Calculated properties

Crystal, Space group, Case, experiment, Functional, Remark, Result
Pb2SiC, Cm, -, -, LDA, -, bulk elastic modulus 71 GPa
InGaAl2P4, R3m, -3% biaxial strain in the (0001) plane, -, PBEsol, without LO-TO splitting, top zone-centre optical mode 472 cm-1
PbSb2Sn, "R3m, no. 160", -, -, PET-OMAD-S+D3(BJ) (machine-learned potential), -, lowest optical-branch frequency at the BZ center (negative for an imaginary mode) 16.61 cm-1
tungsten disulfide, -, 2D form, -, r²SCAN, -, theoretical smallest direct gap 1.922 eV
Br6Cs2PbZn, "Pmm2, no. 25", at 2 GPa, -, HSE06@PBE, -, theoretical energy band gap 2.1 eV
AuKNa4Sb2, "R-3m, no. 166", -, -, PBEsol, -, electron effective mass m* 0.51 m₀
cubic perovskite potassium nickel trifluoride, -, "+1.6% biaxial strain in (001), no Poisson relaxation", -, CHGNet 0.3.0+D3(BJ) (machine-learned potential), -, strain energy 2.598 meV/atom; ⟨σ_∥⟩ (tension positive) 1.838 GPa
In2NSb, "R3m, no. 160", -, -, WC, doubtful, ⟨v_F⟩ 5.166 10⁵ m/s
CdFe4P4S, "I4/mmm, no. 139", -, -, MACE-MPA-0 (machine-learned potential), -, lowest optical-branch frequency at the BZ center (negative for an imaginary mode) -221.0 cm-1
titanium disilicide, "Fm-3m, no. 225", -, TiSi2 (Fddd): volume = 14.14 Å³/atom (diffraction), r²SCAN, -, cell volume per atom 17 Å^3/atom
Cu3Ni, "I4/mmm, no. 139", uniaxial strain ε = +2% along [100], -, MEAM (force field), -, cell volume per atom 12 Å^3/atom
CaCu4Li, "Cmmm, no. 65", (100) in-plane biaxial strain of +1.5%, -, AM05, -, density of states within about 0.2 eV of the Fermi energy 0.392 states/eV per atom; strain energy 1.787 meV/atom; ⟨σ_∥⟩ (tension positive) 1.244 GPa
MoSTe, "R3m, no. 160", -, -, PET-OMat-S+D3(BJ) (machine-learned potential), -, cell volume per atom 20 Å^3/atom
S4SnTi, "P-3m1, no. 164", -, -, LDA, -, cell volume per atom 20 Å^3/atom
Al2Ga2N5Sc, "R3m, no. 160", -, -, PBEsol, -, direction-averaged hole mass m_h (harmonic mean) 0.698 m₀
FePt2Ni, P4/mmm, +1% biaxial strain in the (110) plane, "unstrained FePt2Ni (ferronickelplatinum, P4/mmm): a = 3.871, c = 3.635 Å, density = 15.39 g/cm³", PBEsol, -, unit cell dimension a 3.816 angstrom; c-axis length 3.669 angstrom; ρ 15.69 g/cm3; average nearest-neighbor distance ⟨d_NN⟩ 2.647 angstrom; shortest Pt nearest-neighbour distance 2.647 angstrom; longest Pt–neighbour distance in the first coordination sphere 2.721 angstrom